Computed values

Calculations on PbMg2GeAs4 [I-4, #82] with GGA-PBEsol yield a volume of 27 Å³ per atom. With GGA-PBEsol, we obtain for Sr6Ca2N4Se [R3m] (-0.8% biaxial strain in the (0001) plane) a calculated direct gap E_g,dir of 0.304 eV. With HSE06 hybrid DFT, we obtain for SnAgSc [Amm2, #38] a volume of 21 Å³ per atom. In experiments on SnAgSc (P-62m), the volume is 20.94 Å³/atom (293 K, diffraction). Calculations on Ni2In3 [P-3m1] (+0.8% uniaxial strain along [11-20]) with r2SCAN+rVV10 yield a volume of 17 Å³ per atom. In experiments on unstrained Ni2In3 (P-3m1), the volume is 17.65 Å³/atom (diffraction). With GGA-PBEsol, we obtain for Fr2K2OCl2 [I4/mmm] a volume of 33 Å³ per atom. Calculations on VNO5 [P4/nmm, #129] with r2SCAN+D3(BJ) (remark: doubtful: two programs disagree under rVV10) yield an electron band mass of 3.35 m_0. Calculations on Zn2SnSe4 [I-4] (at 6 GPa) with r2SCAN meta-GGA yield a volume of 23 Å³ per atom. Calculations on Al6N2P3As [P3m1, #156] with MACE-MPA-0 (machine-learned potential) (remark: without LO-TO splitting) yield an ω_max(Γ) of 681 cm⁻¹. With MACE-MPA-0 (machine-learned potential), we obtain for CaPtPb2O6 [Cmmm] a formation enthalpy of -1.4 eV atom⁻¹. Calculations on BiAg2SbSe4 [P2/m, #10] with HSE06 hybrid DFT yield a mean Ag-site bond distance (CN = 6) of 2.888 Å. Calculations on TaH [Cccm, #66] with GGA-PBEsol yield a volume of 10 Å³ per atom. With GGA-PBEsol, we obtain for HgMg3O4 [Pmm2, #25] (remark: without LO-TO splitting) an ω_max(Γ) of 600 cm⁻¹. Calculations on TaZrSi [I4/mmm, #139] (+1.5% shear strain between [001] and [100]) with r2SCAN meta-GGA (remark: without LO-TO splitting) yield an ω_max(Γ) of 352 cm⁻¹. Calculations on SnHf2 [I4/mcm, #140] with GGA-PBEsol yield an elastic constant C33 of 237.4 GPa, an elastic constant C44 of 75.47 GPa, a directionally averaged bare plasma frequency of 3.529 eV, an in-plane Drude plasma frequency of 2.740 eV, a Drude plasma energy ħω_p along the c axis of 4.727 eV and a direction-averaged ρλ of 21.18 10⁻¹⁶ Ω m². Calculations on ZrHfSr2O6 [Cm, #8] with GGA-PBEsol yield a direction-averaged optical dielectric constant of 4.018 and a static refractive index n(0) averaged over directions of 2.005. Calculations on monoclinic NO2 [P21/c, #14] (at 6 GPa) with PBEsol+D3 yield a lowest q = 0 optical phonon frequency ν_opt (minus sign if imaginary) of 69.84 cm⁻¹. Calculations on Ti4S5Te3 [P3m1, #156] with HSE06 hybrid DFT yield a DOS within ~0.4 eV of E_F of 0.341 states/eV per atom. With r2SCAN meta-GGA, we obtain for half-Heusler BiCoHf [F-43m, #216] (remark: without LO-TO splitting) an ω_max(Γ) of 219 cm⁻¹. With HSE06 hybrid DFT, we obtain for ScLa3O6 [R-3, #148] a highest zone-center phonon frequency of the computed cell of 572.0 cm⁻¹. With PET-OMat-S (machine-learned potential), we obtain for AlInPAs [R3m, #160] (+1% biaxial strain in the (0001) plane) a strain energy of 2.205 meV per atom and an average of the two in-plane principal stresses (tension taken as positive) of 1.380 GPa. Calculations on LiKF2 [C2/m, #12] with GGA-PBEsol (remark: doubtful: the cell and its end members may not have kept one structure) yield an alloy formation enthalpy from the Fm-3m parent compounds KF and LiF of 92.82 meV per atom. Calculations on Al2GaPAs2 [P3m1, #156] (at 4 GPa) with PET-OMAD-S (machine-learned potential) yield a volume of 21 Å³ per atom. Calculations on Zn3Cd2O5 [Cm, #8] with DFT-LDA (remark: doubtful: it includes the strain energy of another functional's geometry) yield a formation enthalpy of -1.5 eV atom⁻¹. Calculations on Al5Ga2P4Sb3 [R3m, #160] (+3% biaxial strain in the (11-20) plane) with SevenNet-l3i5 (machine-learned potential) yield a lowest q = 0 optical phonon frequency ν_opt (minus sign if imaginary) of 33.54 cm⁻¹. Calculations on Bi4YLa3 [Cmmm, #65] (+4.5% shear strain between [100] and [001]) with GGA-PBEsol yield a lowest q = 0 optical phonon frequency ν_opt (minus sign if imaginary) of 44.18 cm⁻¹. With r2SCAN+SOC, we obtain for Nb5TaAs2P4 [Imm2, #44] (-3% biaxial strain in the (001) plane) a volume of 16 Å³ per atom. With GGA-PBEsol, we obtain for tetragonal CuSrO2 (+0.8% biaxial strain in the (001) plane) a volume of 13 Å³ per atom. With PET-OMat-S (machine-learned potential), we obtain for Ga3InAs3N [Pm, #6] a volume of 22 Å³ per atom. With LAK, we obtain for Sc2S2Te [Immm, #71] an electron band mass of 0.75 m_0. With r2SCAN-L, we obtain for Mo [Im-3m, #229] a volume of 16 Å³ per atom. When Mo (Im-3m) is measured, the volume is 15.58 Å³/atom (diffraction). With r2SCAN meta-GGA, we obtain for RuNiPd8V2 [C2/m, #12] (+2.4% uniaxial strain along [010]) a lowest q = 0 optical phonon frequency ν_opt (minus sign if imaginary) of -93.85 cm⁻¹. Calculations on Al5P2As2Sb [R3m] (at 6 GPa) with HSE06 hybrid DFT yield a volume of 22 Å³ per atom.